## K2Li3I5 (potassium lithium iodide) (space group No. 71)
r2SCAN+rVV10 results
formation energy: -1.42 eV per atom

## LiAu (space group Fd-3m)
PBE results
volume: 16.5 Å³ per atom

## Sr2CrRuO6 (strontium chromium ruthenium oxide) (space group No. 148), transition: Curie
PBE+U linear response results
Curie-Weiss temperature by linear response: -864 K
magnon bandwidth by linear response: 142 meV

## Li2Mn3NbO8 (lithium manganese niobium oxide) (space group No. 12)
r2SCAN+U results
largest atomic moment: 3.34 μB
magnetisation: 0.30 T
lead of parallel spins over the best other order: -40 meV per magnetic atom

## Cs2Be2O3 (cesium beryllium oxide) (space group No. 166)
r2SCAN+rVV10 results
magnetic moment: 0.00 μB per atom

## Cs2SiF6 (space group Fm-3m)
DD-r2SCANH with spin-orbit coupling results
calculated band gap: 13.29 eV

## RbTl3 (space group P63/mmc)
r2SCAN results
density: 7.57 g/cm³
energy above competing phases: 23 meV/atom
cohesive energy: 1.86 eV/atom
states at Fermi level: 0.51 per eV per atom

## YFe4Ge2 (yttrium iron germanide) (space group No. 136), no spin
r2SCAN results
density: 7.94 g/cm³
cohesive energy: 4.28 eV/atom
states at Fermi level: 1.651 per eV per atom

## dipotassium ferrate (space group No. 62)
r2SCAN+U results
energy to give off O2: 1.20 eV per molecule
mass that the first step gives off as O2: 12.1 %

## FePS (space group No. 14)
Slack's formula on r2SCAN's elastic constants results
lattice thermal conductivity at 300 K by Slack's formula: 65.8 W/(m K)

## Sb2SeS2 (space group No. 4)
DD-r2SCANH with spin-orbit coupling results
excess of the least direct gap over the band gap by DD-r2SCANH: 0.05 eV

## KAuS (space group Cmcm)
HSEsol results
calculated least direct gap: 3.12 eV
density: 5.47 g/cm³
energy above competing phases: 5 meV/atom

## Na13Zn4As3 (space group R3m)
PBE results
magnetic moment: 0.00 μB per atom

## KAg2I3 (potassium silver iodide) (space group No. 160)
HSEsol results
formation energy: -0.74 eV per atom

## Cs7Fe2F11 (cesium iron fluoride) (space group No. 65), element: Fe
PBEsol+U+V results
mean U by linear response: 6.55 eV
mean V to the ligands by linear response: 1.09 eV
d share of the valence-band top by PBEsol+U+V: 75 %

## Tl3TaS4 (space group R3c)
PBE results
density: 5.25 g/cm³
energy above competing phases: -74 meV/atom
cohesive energy: 4.01 eV/atom

## Bi2Cd3I12 (space group P622)
r2SCAN+rVV10 results
formation energy: -0.52 eV per atom

## lithium rhodate(IV) (space group No. 12), double counting: following, kelvin: 600
PBEsol+DMFT at 600 K, paramagnetic results
paramagnet's gap by DMFT: 0.0 eV
mass enhancement by DMFT: 1.8
electronic heat capacity coefficient γ by DMFT, per formula unit: 30.4 mJ/(mol K²)
paramagnet's largest lasting local moment along one axis by DMFT: 0.6 μB
largest instantaneous local moment along one axis by DMFT: 1.40 μB

## strontium tetraborate (space group No. 31)
HSE06 results
volume: 8.4 Å³ per atom
measured: volume = 8.37 Å³/atom (diffraction)

## CaNiTi2O6 (calcium nickel titanium oxide) (space group No. 146)
r2SCAN+U results
lead of parallel spins over the best other order: -2 meV per magnetic atom

## CdI2-type cobaltous iodide, double counting: following, kelvin: 600
PBEsol+DMFT at 600 K results
magnetic ions' share of the states at the poorer edge of that gap: 53 %

## ZrRhB (zirconium rhodium boride) (space group No. 194)
r2SCAN results
formation energy: -0.58 eV per atom

## intermetallic GdTl3 (space group No. 221)
r2SCAN results
density: 11.94 g/cm³
energy above competing phases: -24 meV/atom
cohesive energy: 2.87 eV/atom
states at Fermi level: 0.52 per eV per atom

## Tl2IBr (space group No. 123)
HSE06 results
calculated band gap: 2.33 eV